Computed values

When monoclinic Cr5Te8 [C2/m] is calculated with PBEsol+DMFT at 600 K with a fixed double counting, paramagnetic, the energy gap from paramagnetic DMFT is 0.0 eV, the maximum DMFT instantaneous local moment √⟨m_z²⟩ is 3.71 μ_B and the DMFT long-time local moment along one axis in the paramagnetic state, maximum over sites is 3.50 μ_B.

When LiAl5S8 [F-43m] is calculated with DFT-HSE06, the calculated direct band gap is 3.15 eV.

When rhombohedral diarsenic tritelluride is calculated with vdW-DF-cx, the formation energy per atom is -0.01 eV/atom. Experimentally, As2Te3 (monoclinic, C2/m) has a formation enthalpy of -37.7 kJ/mol (298.15 K).

When the (311) facet of galena (lead monosulfide) is calculated with DFT-r2SCAN, the E_surf is 0.32 J m-2.

We ran PBEsol+DMFT at 600 K with a fixed double counting, paramagnetic on SrLaNiRuO6 [Pc] (double counting: fixed, bands: pbesol, kelvin: 600) and found that its energy gap from paramagnetic DMFT is 0.6 eV, its DMFT long-time local moment along one axis in the paramagnetic state, maximum over sites is 2.16 μ_B and its maximum DMFT instantaneous local moment √⟨m_z²⟩ is 2.53 μ_B.

We ran r²SCAN+rVV10 on IrOs3Te8 [R-3] and found that its shear modulus μ is 97.4 GPa and its Young's modulus E is 238 GPa.

When In2AlAsS3 [Cm] is calculated with r²SCAN+rVV10, the calculated bandgap energy is 0.92 eV.

We ran DFT-r2SCAN on Hf3Co4Si4 [Immm] (spin-unpolarized) and found that its cell volume per atom is 13.6 A^3/atom.

We ran DFT-r2SCAN on Mo2S3 [P21/m] and found that its crystallographic density Dx is 5.73 g/cm^3, its decomposition energy ΔEd (compound minus competing phases) is 63 meV per atom, its cohesive energy is 4.84 eV/atom and its electronic DOS g(EF) is 0.33 per eV per atom. As measured, it has a density of 5.806 g/cm³ (x-ray).

When SrB2C2 [I4/mcm] is calculated with DFT-r2SCAN, the cell volume per atom is 11.8 A^3/atom.

We ran r²SCAN+U+rVV10 on Zn(IO3)2 [P21] and found that its bulk modulus K is 44 GPa. When it is measured, the bulk modulus is 21.6 GPa (powder, high-pressure X-ray diffraction).

We ran DFT-r2SCAN on lithium hexahydroxostannate (Li2Sn(OH)6) [P-31m] and found that its shear modulus μ is 25 GPa and its Young's modulus E is 62 GPa.

When the (103) surface of LaPtCuGe2 [P4/nmm] is calculated with DFT-r2SCAN, the WF is 3.99 eV.

We ran DFT-r2SCAN on MgZnS2 [Pna21] and found that its magnetization M is 0.00 μ_B/atom.

When LiCo4B4 [P42/n] is calculated with DFT-r2SCAN, the magnetization M is 0.00 μ_B/atom.

We ran diffusion Monte Carlo on cohesion (with LDA's fixed nodes) on anhydrous beryllium sulfate (BeSO4) [I-4] and found that its DMC atomization energy per atom is 4.87 eV/atom.

We ran r²SCAN+U on YMo16O44 [P1] and found that its formation energy per atom is -2.04 eV/atom.

When La3Ge2Si2 [Immm] is calculated with DFT-r2SCAN, the crystallographic density Dx is 5.93 g/cm^3, the decomposition energy ΔEd (compound minus competing phases) is 27 meV per atom, the cohesive energy is 4.96 eV/atom and the electronic DOS g(EF) is 0.56 per eV per atom.

When the (010) facet of Y3CdN [Imma] is calculated with DFT-r2SCAN, the E_surf is 1.22 J m-2.

When filled skutterudite CeRu4Sb12 is calculated with DFT-r2SCAN, the site magnetic moment (max.) is 1.05 μ_B, the magnetization is 0.00 T, the abs(P(EF)) is 0.00 % and the magnetic energy difference ΔE = E_other − EFM (lowest-energy other order) is -11 meV per magnetic atom.

When Zr2GeTe [P63/mmc] is calculated with DFT-r2SCAN, the crystallographic density Dx is 7.00 g/cm^3, the decomposition energy ΔEd (compound minus competing phases) is -22 meV per atom, the cohesive energy is 5.39 eV/atom and the electronic DOS g(EF) is 0.29 per eV per atom.

We ran DFT-HSE06 on Ag2BeSnTe4 [I-4] and found that its calculated bandgap energy is 1.10 eV.

We ran r²SCAN+rVV10 on Ti2TaMo2 [I4/mmm] (remark: the magnetic order is undecided) and found that its magnetization M is 0.16 μ_B/atom.

We ran DFT-r2SCAN on Co3Os [P-6m2] and found that its cell volume per atom is 11.8 A^3/atom.